- InTl3C3 (space group P-6m2, hexagonal): GGA-PBEsol calculated band gap 0.00 eV
- YSc2InN4 (space group Cccm): GGA-PBE V/N 12.8 A^3/atom
- cubic TiS2 (space group Fd-3m): GGA-PBEsol V/N 18.5 A^3/atom; vs measured: TiS2 (C2/m): volume 39.12 Å³/atom (diffraction)
- MgZn2O3 (space group P63mc, hexagonal), on the lattice of CdZn2O3: GGA-PBEsol average nearest-neighbor distance ⟨d_NN⟩ 2.033 Å, Mg-site bond length averaged over the 4 nearest neighbours 2.040 Å
- InAl2N2As (space group Imm2, orthorhombic): PET-OMAD-S (machine-learned potential) Voigt–Reuss–Hill shear modulus 42.59 GPa, E_Hill 114.3 GPa
- RbVAs2O8 (space group R-3, rhombohedral): PBE+U V/N 16.6 A^3/atom
- Cs5RbBr6 (space group P2/m, monoclinic): WC enthalpy of formation -2.11 eV atom⁻¹
- Ba2SnTiO6 (space group Amm2), +1% biaxial strain in the (001) plane, other dimensions held: GGA-PBEsol calculated band gap 2.00 eV